DFT results

1. HfS2 [Pca21]: PBE0@PBE calculated smallest direct gap 3.016 eV
2. ordered HgS0.5Se0.5 [No. 8]: DFT (PBEsol) (remark: doubtful) shear modulus (Hill average) 14.31 GPa, Young's modulus (Hill average) 39.47 GPa, Poisson's ratio (Hill average) 0.379, longitudinal speed of sound in a polycrystal 3.069 km/s, transverse speed of sound in a polycrystal 1.354 km/s, elastic Debye temperature 151.2 K
3. alpha-manganese telluride [No. 194], +2.4% (0001) biaxial strain: DFT (PBE) lattice constant a 4.198 Å, lattice constant c 6.310 Å, density 6.294 g/cm³, mean distance to the nearest neighbour 2.892 Å, shortest distance from Te to its first shell of neighbours 2.892 Å, longest distance from Te to its first shell of neighbours 2.892 Å; vs expt.: unstrained MnTe (P63/mmc): a = 4.145, c = 6.71 Å (298 K, synchrotron powder XRD); unstrained MnTe (hexagonal, P63/mmc): density 6 g/cm³ (298 K)
4. Pt3Se4Te2 [No. 12], pressure: 1.5 GPa: DFT (PBE) (remark: doubtful) density of states within about 0.2 eV of the Fermi level 0.310 states/eV per atom
5. TiSi3O8 [No. 5], at the lattice parameters of GeSi3O8: PBE0 calculated smallest direct gap 7.084 eV
6. La2CoIn5Ga5 [No. 119], -0.5% (100) biaxial strain: DFT (PBEsol) density of states within about 0.4 eV of the Fermi level 0.386 states/eV per atom
7. ordered Ta0.6Nb0.4C [No. 12], under uniaxial strain of +1% in the [010] direction: DFT-LDA density of states within about 0.2 eV of the Fermi level 0.326 states/eV per atom, energy relative to the unstrained cell 1.793 meV/atom, uniaxial stress, positive in tension 5.259 GPa
8. ScAlN2 [Cm]: RPBE hole mass (harmonic mean over directions) 0.452 m_e